Simulation summary

1. SnSb2Te4 [I-4m2]: PET-OMAD-S (machine-learned potential) heat of formation -0.1 eV/atom [lab value: SnSb2Te4 (R-3m): formation enthalpy -143.6 kJ/mol (powder, 298 K, EMF of concentration cells)]
2. rhombohedral SbI3 [No. 148], +1% biaxial strain in the (0001) plane: PBE+D3(BJ) a-axis lattice constant 7.461 angstrom, unit-cell edge length c 20.34 angstrom, density ρ 5.105 g/cm^3, mean nearest-neighbour (NN) spacing 3.019 angstrom, shortest Sb–X distance (X in the first shell) 3.019 angstrom, longest center-to-vertex distance in the Sb coordination polyhedron 3.057 angstrom [lab value: unstrained SbI3 (BiI3 type, R-3): a = 7.466 Å; unstrained SbI3 (R-3): density 4.85 g/cm³]
3. pyrophanite (MnTiO3) [No. 148], +1% uniaxial strain along [0001]: DFT (PBEsol) mean lateral strain ε_lat -0.258 %
4. SnSiSe4 [C2], +1% biaxial strain in the (001) plane: DFT (PBEsol) calculated minimum direct band gap 0.923 eV